First-principles data

Task: estimate the hybrid DFT (HSE06) result for a B dopant on a Si site in eulytite (Bi4Si3O12) (on 1 of 6 sublattice sites).
Answer: calculated largest spacing between adjacent energy levels near the Fermi level 4.860 eV, calculated ε(lowest unoccupied) − ε(highest occupied) 0.000 eV, M_tot per cell 1 Bohr magnetons and maximum local spin moment 0.096 Bohr magnetons
In experiments on undoped Bi4Si3O12 (I-43d), the optical gap is 4.35 eV (single crystal, transmission cut-off wavelength).

Task: estimate the vdW-DF2 result for the (010) surface of LaO2 in P-1 (12.7 Å film) (remark: doubtful).
Answer: work function 3.9 eV

Task: estimate the DFT (LDA) result for CaMg5Y4(101) in P4/mmm (film thickness 11.1 Å).
Answer: work function 2.5 eV

Task: estimate the DFT (LDA) result for LiLuS2 in I4_1/amd.
Answer: mh* (harmonic average over directions) 0.487 m_0

Task: estimate the rVV10 result for a Se dopant on a S site (site 1 of 6) in NbWMoS6 in P3m1 (on 1 of 24 sublattice sites).
Answer: mean density of states in a window of roughly ±0.4 eV centred on EF 0.267 states/eV per atom

Q: What does DFT (r2SCAN) give for a Sc dopant on a Zr site in double perovskite MgLa2ZrO6 (on 1 of 4 sublattice sites)?
A: The unit cell dimension a is 5.665 Å, the cell length b is 5.774 Å, the c-axis length is 9.832 Å, the avg. dopant–NN distance (6 neighbors) is 2.097 Å and the relative variation of the volume per atom is -0.542 %.

Q: What does B3PW91 give for Al5P2AsSb2 in Imm2?
A: The calculated largest spacing between adjacent energy levels near the Fermi level is 1.815 eV and the calculated ε(lowest unoccupied) − ε(highest occupied) is 1.815 eV.

Q: What does DFT (PBEsol) give for a Ga dopant on a Zn site in CdZnGeSe4 in I-4 (on 1 of 5 sublattice sites)?
A: The calculated largest spacing between adjacent energy levels near the Fermi level is 0.626 eV and the calculated ε(lowest unoccupied) − ε(highest occupied) is 0.000 eV.